Within HSE06, Au2Ga2SSe3 (C2) is found to have a volume of 24 Å³/atom.
Within r2SCAN, MoNi (Pmma) is found to have a volume of 13 Å³/atom.
Within r²SCAN+D3(BJ), RhCuTe₄ (P2/m, #10) ([100] axis strained uniaxially by -1.6%) is found to have a volume of 24 Å³/atom.
CaSiF₆ (Fm3̄m, #225) was studied in PBEsol, where its volume equals 15 Å³/atom.
Cd₃HgS₄ (Cmmm, #65) was studied in PET-OMat-S (machine-learned potential), where its volume equals 21 Å³/atom.
LiYTeSe (R3m, #160) was studied in r2SCAN, where its volume equals 26 Å³/atom.
Within MACE-MPA-0 (machine-learned potential), MgLaPd₂ (R3̄m, #166) is found to have a volume of 22 Å³/atom.
Within r2SCAN, La2Al2S (C2/m) is found to have a volume of 26 Å³/atom.
Sr₅N₂S₂ (C2/m, #12) was studied in SevenNet-0+D3(BJ) (machine-learned potential), where its volume equals 25 Å³/atom.
Within r2SCAN, BSi₂P (I4̄2d, #122) ([100] axis strained uniaxially by +2.4%) is found to have a volume of 15 Å³/atom.
Experiment gives Rb2PdF6 (Fm-3m) a volume of 17.48 Å³/atom (diffraction). Rb₂PdF₆ (P3̄m1, #164) was studied in SevenNet-l3i5 (machine-learned potential), where its volume equals 17 Å³/atom.
MgZnCdHgSe₄ (I4̄, #82) was studied in MS-PBEl, where its volume equals 27 Å³/atom.
Within HSE06, AgAuGa2Se4 (I-4) is found to have a volume of 25 Å³/atom.
Within LDA, Mg₂SSe (P4̄m2, #115) ([001] axis strained uniaxially by +1.2%) is found to have a volume of 24 Å³/atom.
In experiments on unstrained SnSe (Fm-3m), the volume is 27.27 Å³/atom (diffraction). orthorhombic SnSe (Pnma, #62) ([100] axis strained uniaxially by -0.8%) was studied in r²SCAN+rVV10, where its volume equals 27 Å³/atom.
Experimentally, unstrained V3Pt (Pm-3n) has a volume of 13.89 Å³/atom (diffraction). A15 V₃Pt ([110] axis strained uniaxially by +1.5%) was studied in HSE06, where its volume equals 14 Å³/atom.
Within HSE06, InGaAl2N4 (C2/m) (at 12 GPa) is found to have a volume of 9 Å³/atom.
Ag₄Ni (C2/m, #12) was studied in EAM (force field), where its volume equals 16 Å³/atom.
Ca2Zn3Se3TeS (Cm) was studied in PET-OMat-S (machine-learned potential), where its volume equals 26 Å³/atom.
Within PBEsol, Nb₂Ta₃ (C2/m, #12) is found to have a volume of 18 Å³/atom.
Within LDA, Ca₂ThS₄ (Cmmm, #65) ([001] axis strained uniaxially by -4.5%) is found to have a volume of 25 Å³/atom.
Within HSE06, LaMnCoP2 (I-4m2) is found to have a volume of 16 Å³/atom.
Within LDA, Na₂YScSe₄ (P2/m, #10) is found to have a volume of 23 Å³/atom.
Within vdW-DF2, RbSrBi (P4/nmm, #129) is found to have a volume of 50 Å³/atom.